Computed values

KAuTe [P63/mmc] was studied in DFT-r2SCAN, where its bulk modulus equals 32 GPa.
Ba15Cu8VO24 [C2] was studied in r2SCAN+U, where its density equals 6.10 g/cm³ and its energy above competing phases equals 92 meV/atom.
Within r2SCAN+rVV10, SnSO4 [P-1] is found to have a volume of 14.0 Å³/atom. In the lab, SnSO4 (Pnma) shows a volume of 13.87 Å³/atom (diffraction).
Within DFT-r2SCAN, tantalum dissolved at low concentration in eta-Hf3N2 is found to have a heat of solution of Ta of 0.29 eV, a heat of solution of Ta at saturation of 0.29 eV and a change of volume by one atom of Ta of -3.5 Å³.
A (0001)-oriented surface of tsumoite (BiTe) was studied in r2SCAN+rVV10, where its surface energy equals 0.16 J/m2.
Ga4Al2O9 [P-3c1] was studied in DFT-r2SCAN, where its formation energy equals -2.47 eV/atom.
Sr15RhGe16O48 [Fmm2] was studied in r2SCANh (remark: the magnetic order is undecided), where its largest atomic moment equals 2.22 μB and its magnetisation equals 0.04 T.
GaV2O5 [P-1] was studied in r2SCAN+U, where its density equals 5.09 g/cm³ and its energy above competing phases equals 1 meV/atom.
ZrRh3Ge2 [P63/mmc] was studied in DFT-r2SCAN, where its net magnetic moment equals 0.00 μB/atom.
Within an optimally tuned hybrid (PBE-based, with a spin-orbit correction), BaSn3S4 [Pm] is found to have a calculated excess of the least direct gap over the band gap, by the optimally tuned hybrid of 0.02 eV.
Within r2SCAN+rVV10, CsMnAs [P4/nmm] is found to have a barrier to sliding of 7.94 meV/Å² and a barrier to sliding, at the harder gap if there are two of 7.94 meV/Å².
PbBiS2F [P4/nmm] was studied in DFT-HSE06, where its calculated least direct gap equals 1.47 eV.
Within DFT-PBEsol, Sc4Mg3 [I4/mmm] (remark: the magnetic order is undecided) is found to have a largest atomic moment of 0.23 μB, a magnetisation of 0.10 T, a size of the spin polarisation at Fermi level of 22 % and a lead of parallel spins over the best other order of 1 meV per magnetic atom.
Within PET-MAD, on structures that it relaxed and DFT didn't, a (201)-oriented Er2MgCu2 surface [P4/mbm] (remark: on (201), O next to Er, H to Cu and Er) is found to have a barrier to splitting adsorbed H2O by a learned potential, which relaxed the structures of 0.20 eV and a transition-state energy for splitting H2O by a learned potential, which relaxed the structures of -0.71 eV.
TaPt6Al [P4/mmm] was studied in DFT-r2SCAN, where its net magnetic moment equals 0.00 μB/atom.
Within DFT-r2SCAN, NbRuP [Pnma] is found to have a net magnetic moment of 0.00 μB/atom.
Within DFT-PBEsol, HfNb5C6 [C2/m] is found to have a net magnetic moment of 0.00 μB/atom.
Sr8Hg8OS15 [P1] was studied in HSEsol, where its formation energy equals -1.29 eV/atom.
Na3MoCl6 [P-31c] was studied in r2SCAN+rVV10, where its shear modulus equals 9 GPa and its Young's modulus equals 25 GPa.
Sn3Te4 [C2/m] was studied in DFT-r2SCAN, where its density equals 6.25 g/cm³, its energy above competing phases equals 7 meV/atom, its cohesive energy equals 2.90 eV/atom and its states at Fermi level equals 0.51 per eV per atom.
Nitrogen on the tellurium site in Cd2ZnTe3 [Cc] was studied in a hydrogen-like model (on r2SCAN+rVV10's band mass) (remark: a hydrogen-like estimate), where its defect's acceptor level, above the valence-band top equals 0.05 eV and its defect's deepest level, from the nearer band edge equals 0.05 eV.
Pb7CrSn8Te16 [P1] was studied in HSEsol, where its calculated band gap equals 0.00 eV.
The (100) surface of CePdBi [F-43m] was studied in DFT-r2SCAN (remark: on (100), with the saddle 0.47 eV below the gas), where its barrier to splitting gaseous H2S in r2SCAN equals 0.00 eV.
CaTiO3 [R-3] was studied in DFT-r2SCAN, where its bulk modulus equals 150 GPa. Experimentally, CaTiO3 (Pnma) has a bulk modulus of 167.1 GPa (polycrystal, pulse-echo ultrasonics).